Computed values

ordered InSe0.75S0.25 [P3m1]
functional: PET-OMat-S+D3(BJ) (machine-learned potential)
G_Hill: 13.81 GPa
isotropic Young's modulus in the Voigt–Reuss–Hill (VRH) scheme: 35.45 GPa
stiffness matrix element C11: 62.94 GPa
stiffness matrix element C12: 21.59 GPa
stiffness matrix element C13: 12.70 GPa
stiffness matrix element C33: 37.10 GPa

TlAlPAs [P3m1], in the InAlPAs lattice
functional: PET-MAD-S 1.6+D3(BJ) (machine-learned potential)
G_Hill: 27.81 GPa
isotropic Young's modulus in the Voigt–Reuss–Hill (VRH) scheme: 74.30 GPa
stiffness matrix element C11: 113.4 GPa
stiffness matrix element C12: 60.90 GPa
stiffness matrix element C13: 45.46 GPa
stiffness matrix element C33: 148.7 GPa

platinum(IV) sulfide (PtS2) [P-3m1]
functional: PBE+D3(BJ)
G_Hill: 48.91 GPa
isotropic Young's modulus in the Voigt–Reuss–Hill (VRH) scheme: 115.8 GPa
energy relative to the P63mc phase: -16.93 meV/atom

AuCuBi [P4/nmm]
functional: PET-OMat-S (machine-learned potential)
remark: doubtful: it relaxed to a cell whose proportions differ from the given one's by over 8%
G_Hill: 16.36 GPa
isotropic Young's modulus in the Voigt–Reuss–Hill (VRH) scheme: 45.94 GPa
stiffness matrix element C11: 88.68 GPa
stiffness matrix element C12: 67.28 GPa
stiffness matrix element C13: 78.65 GPa
stiffness matrix element C33: 104.2 GPa

ScAuO2 [R-3m], under 10 GPa
functional: r2SCAN
G_Hill: 38.13 GPa
isotropic Young's modulus in the Voigt–Reuss–Hill (VRH) scheme: 107.3 GPa
stiffness matrix element C11: 263.1 GPa
stiffness matrix element C12: 108.8 GPa
stiffness matrix element C13: 152.2 GPa

C49 hafnium disilicide [Cmcm]
functional: MACE-MPA-0 (machine-learned potential)
G_Hill: 111.8 GPa
isotropic Young's modulus in the Voigt–Reuss–Hill (VRH) scheme: 269.8 GPa
energy relative to the Fddd phase: -115.5 meV/atom
Poisson's ratio (Hill): 0.206
polycrystalline longitudinal sound velocity: 6.124 km/s
polycrystalline transverse sound velocity: 3.726 km/s

PtCu2NiSi4 [Pm]
functional: PET-OMat-S (machine-learned potential)
G_Hill: 45.73 GPa
isotropic Young's modulus in the Voigt–Reuss–Hill (VRH) scheme: 123.1 GPa

rocksalt scandium mononitride
functional: RPBE+SOC
G_Hill: 147.9 GPa
isotropic Young's modulus in the Voigt–Reuss–Hill (VRH) scheme: 351.5 GPa
stiffness matrix element C11: 357.4 GPa
stiffness matrix element C12: 102.9 GPa
stiffness matrix element C44: 163.6 GPa
Poisson's ratio (Hill): 0.188

barium aluminum niobate (Ba2AlNbO6) [Fm-3m]
functional: MACE-MPA-0 (machine-learned potential)
G_Hill: 93.32 GPa
isotropic Young's modulus in the Voigt–Reuss–Hill (VRH) scheme: 234.1 GPa
Poisson's ratio (Hill): 0.254
polycrystalline longitudinal sound velocity: 6.735 km/s
polycrystalline transverse sound velocity: 3.867 km/s
Debye temperature (elastic): 543.1 K

Al6PAs5 [Cm]
functional: PET-MAD-S 1.6 (machine-learned potential)
G_Hill: 41.09 GPa
isotropic Young's modulus in the Voigt–Reuss–Hill (VRH) scheme: 103.0 GPa
Poisson's ratio (Hill): 0.253
Vickers hardness (empirical model): 6.204 GPa
polycrystalline longitudinal sound velocity: 5.972 km/s
polycrystalline transverse sound velocity: 3.432 km/s

aluminium niobate (AlNbO4) [Cmmm]
functional: MACE-MPA-0 (machine-learned potential)
G_Hill: 99.05 GPa
isotropic Young's modulus in the Voigt–Reuss–Hill (VRH) scheme: 254.6 GPa
Poisson's ratio (Hill): 0.285
polycrystalline longitudinal sound velocity: 8.326 km/s
polycrystalline transverse sound velocity: 4.563 km/s
Debye temperature (elastic): 687.4 K

B2NP [P3m1]
functional: PBEsol
G_Hill: 191.7 GPa
isotropic Young's modulus in the Voigt–Reuss–Hill (VRH) scheme: 445.0 GPa
stiffness matrix element C11: 460.1 GPa
stiffness matrix element C12: 83.75 GPa
stiffness matrix element C13: 59.72 GPa
stiffness matrix element C33: 658.0 GPa

Hf4PtZn [C2/m]
functional: SevenNet-0 (machine-learned potential)
G_Hill: 19.23 GPa
isotropic Young's modulus in the Voigt–Reuss–Hill (VRH) scheme: 54.85 GPa

titanium orthosilicate (TiSiO4) [Cmmm]
functional: rigid-ion Morse (force field)
G_Hill: 128.7 GPa
isotropic Young's modulus in the Voigt–Reuss–Hill (VRH) scheme: 332.9 GPa
Poisson's ratio (Hill): 0.293
polycrystalline longitudinal sound velocity: 10.31 km/s
polycrystalline transverse sound velocity: 5.580 km/s
Debye temperature (elastic): 879.5 K

NbSi4C5 [P3m1]
functional: PET-MAD-S 1.6 (machine-learned potential)
G_Hill: 129.3 GPa
isotropic Young's modulus in the Voigt–Reuss–Hill (VRH) scheme: 320.4 GPa
stiffness matrix element C11: 426.6 GPa
stiffness matrix element C12: 101.4 GPa
stiffness matrix element C13: 77.93 GPa
stiffness matrix element C33: 472.9 GPa

ordered Sn0.5Si0.5S2 [Fmm2]
functional: MACE-MPA-0 (machine-learned potential)
G_Hill: 9.41 GPa
isotropic Young's modulus in the Voigt–Reuss–Hill (VRH) scheme: 23.58 GPa
Poisson's ratio (Hill): 0.253
polycrystalline longitudinal sound velocity: 3.339 km/s
polycrystalline transverse sound velocity: 1.921 km/s
Debye temperature (elastic): 204.8 K

WVSi2 [Pmm2]
functional: PET-OMAD-S (machine-learned potential)
G_Hill: 60.03 GPa
isotropic Young's modulus in the Voigt–Reuss–Hill (VRH) scheme: 163.8 GPa
Poisson's ratio (Hill): 0.364
polycrystalline longitudinal sound velocity: 5.654 km/s
polycrystalline transverse sound velocity: 2.614 km/s
Debye temperature (elastic): 365.9 K

TiNbRu4 [F-43m]
functional: MACE-MPA-0 (machine-learned potential)
G_Hill: 46.26 GPa
isotropic Young's modulus in the Voigt–Reuss–Hill (VRH) scheme: 130.1 GPa
stiffness matrix element C11: 268.2 GPa
stiffness matrix element C12: 211.2 GPa
stiffness matrix element C44: 63.95 GPa

Sr2SbF [P4/mmm]
functional: PBEsol
G_Hill: 28.61 GPa
isotropic Young's modulus in the Voigt–Reuss–Hill (VRH) scheme: 69.73 GPa
stiffness matrix element C11: 82.34 GPa
stiffness matrix element C12: 35.15 GPa
stiffness matrix element C13: 14.23 GPa
stiffness matrix element C33: 81.85 GPa

CuIn2GeO6 [P-6m2]
functional: MACE-MPA-0 (machine-learned potential)
G_Hill: 36.62 GPa
isotropic Young's modulus in the Voigt–Reuss–Hill (VRH) scheme: 101.5 GPa
stiffness matrix element C11: 189.1 GPa
stiffness matrix element C12: 149.4 GPa
stiffness matrix element C13: 123.6 GPa
stiffness matrix element C33: 168.3 GPa

TaWMo2P4 [Pmm2]
functional: MACE-MPA-0 (machine-learned potential)
G_Hill: 137.2 GPa
isotropic Young's modulus in the Voigt–Reuss–Hill (VRH) scheme: 346.4 GPa

gallium antimonide (GaSb)
functional: MS2
G_Hill: 33.03 GPa
isotropic Young's modulus in the Voigt–Reuss–Hill (VRH) scheme: 82.51 GPa
stiffness matrix element C11: 85.83 GPa
stiffness matrix element C12: 39.29 GPa
stiffness matrix element C44: 41.77 GPa
lab value: shear modulus = 34.2 GPa (isotropic average of measured elastic constants), Young's modulus = 88 GPa (zincblende, isotropic polycrystal average), C11 = 88.34 GPa (single crystal, 300 K), C12 = 40.4 GPa (cubic, 298 K), C44 = 43.2 GPa (zinc blende, 300 K)

Ga7AlN2As6 [R3m]
functional: MACE-MPA-0 (machine-learned potential)
G_Hill: 26.02 GPa
isotropic Young's modulus in the Voigt–Reuss–Hill (VRH) scheme: 69.65 GPa
stiffness matrix element C11: 97.31 GPa
stiffness matrix element C12: 60.77 GPa
stiffness matrix element C13: 46.06 GPa
stiffness matrix element C33: 150.1 GPa

akimotoite (MgSiO3) [R-3]
functional: PBE
G_Hill: 117.0 GPa
isotropic Young's modulus in the Voigt–Reuss–Hill (VRH) scheme: 290.8 GPa
stiffness matrix element C11: 416.6 GPa
stiffness matrix element C12: 138.7 GPa
stiffness matrix element C13: 68.48 GPa
lab value: shear modulus = 132 GPa (akimotoite), C11 = 472 GPa (ilmenite structure, 298 K), C12 = 153 GPa (single crystal, Brillouin spectroscopy at room conditions), C13 = 70 GPa (ilmenite, single crystal); MgSiO3 (phase not stated): Young's modulus = 90 GPa (ceramic)